DFT results

According to GGA-PBEsol, a substitutional Bi impurity at the Hg site (BiHg) (site 1 of 4) in MgCd3Hg4Te8 (Pm) (1 in 8) (remark: doubtful) has a ΔE_sub of 1.1 eV.

According to r2SCAN meta-GGA, a substitutional Si impurity at the P site (SiP) (site 1 of 6) in In4Ga3P6As (R3m) (1 in 18) has a ΔE_sub of 1.6 eV.

According to MS1, YAgSSe (R-3m) (remark: doubtful: it includes the strain energy of another functional's geometry) has a formation enthalpy of -1.3 eV per atom.

At the r²SCAN+D4 level, the (110) face of LaCu2F6 (C2/m) (3.7 Å film) shows a net spin moment of 0.1 μ_B/atom.

At the GGA-PBEsol level, the (100) face of Sr2GaNbO6 (I4/m) (8.3 Å film) shows a calculated bandgap of 2.9 eV. When bulk Sr2GaNbO6 (I4/m) is measured, the band gap is 3.8 eV (powder, diffuse reflectance).

According to CAM-B3LYP, a substitutional P impurity at the S site (PS) in Cs2NbSBr5 (I4mm) (1 in 4) (remark: doubtful) has a calculated maximum gap around the Fermi energy of 3.939 eV.

At the r2SCAN meta-GGA level, CaNi4Ga6 (P-6m2) shows an atomic volume of 15 Å³ per atom.

At the r²SCAN+SOC level, the (010) face of SrZnSn2 (P21/m) (4.5 Å film) (remark: doubtful: it includes the strain energy of another functional's geometry) shows a surface energy of 0.6 J/m2.

At the GGA-PBEsol level, the (11-20) surface of Mn3Co3Si2 (R3m) (3.9 Å film) (remark: doubtful: the cells may be in different spin or electronic states, so their differences needn't come from the stated change) shows a density of states within about 0.2 eV of the Fermi energy of 0.707 states/eV per atom, a spin polarisation near the Fermi level of 2.60 % and a maximum local spin moment of 3.577 μB.

At the MACE-MPA-0 (machine-learned potential) level, LuMn2C2 (Fddd) shows a formation enthalpy of -0.4 eV per atom.

At the PBEsol+D3 level, the (001) face of B1 NdP (5.8 Å film) (remark: doubtful: the run may have ended in a false, metastable or unconverged electronic or spin state) shows a net spin moment of 1.6 μ_B/atom.

According to r²SCAN+rVV10, NiCu2Al (Cm) has a density of states within about 0.4 eV of the Fermi energy of 0.478 states/eV per atom.

At the WC level, AlB2-type NbB2 (P6/mmm) shows a density of states within about 0.4 eV of the Fermi energy of 0.333 states/eV per atom.

According to HSE06 hybrid DFT, neutral Ge on the Sn site (GeSn) in SnGe10Si (P3m1) (48-atom cell, from the pure elements) (remark: doubtful: it includes the strain energy of another functional's geometry) has a formation energy of -0.4 eV.

According to r2SCAN meta-GGA, the (010) face of RhAsTe (P21/c) (9.3 Å film) has a surface energy of 1.0 J/m2.

According to HSE06 hybrid DFT, Li2TlMnBr6 (P-1) has a calculated maximum gap around the Fermi energy of 2.229 eV, a calculated E_gap (HOMO-LUMO) of 0.683 eV and a maximum local spin moment of 4.079 μB.

At the HSE06 hybrid DFT level, the (10-10) face of Sc6Sn2Si (P-62m) (6.6 Å film) shows a density of states within about 0.2 eV of the Fermi energy of 0.946 states/eV per atom.

At the GGA-PBEsol level, a (001) film of NdTe (about 10 Å thick, with Mn for the outermost Nd) (remark: doubtful) shows a density of states within about 0.2 eV of the Fermi energy of 1.476 states/eV per atom and a spin polarisation near the Fermi level of 50.55 %.

At the GGA-PBEsol level, a slab model of the (100) surface of Pd8SbTe2 (about 7 Å thick (on the ordered crystal's own axes), with S for the outermost Te) shows a density of states within about 0.2 eV of the Fermi energy of 0.522 states/eV per atom.

At the r2SCAN meta-GGA level, a neutral missing Al atom (VAl) (site 2 of 4) in In3Al4P4Sb3 (R3m) (42-atom cell, from the pure elements) shows a formation energy of 1.4 eV.

According to r2SCAN meta-GGA, a slab model of the (110) surface of NbPd2 (about 9 Å thick, with Ti for the outermost Nb) has a density of states within about 0.2 eV of the Fermi energy of 0.635 states/eV per atom.

At the r²SCAN+SOC level, the (11-20) face of Sr2Au2PAs (P-6m2) (4.4 Å film) shows an electron affinity (EA) of 2.8 eV.

At the GGA-PBEsol level, a neutral missing Ni atom (VNi) (site 4 of 4) in MgZr3Ni8 (Cm) (36-atom cell) (remark: doubtful: it relaxed to a cell whose proportions differ from the given one's by over 8%) shows a density of states within about 0.4 eV of the Fermi energy of 0.820 states/eV per atom.

At the GGA-PBEsol level, Ga4Al2NP5 (P3m1) shows a unit-cell parameter a of 3.747 Å and a lattice constant c of 18.51 Å.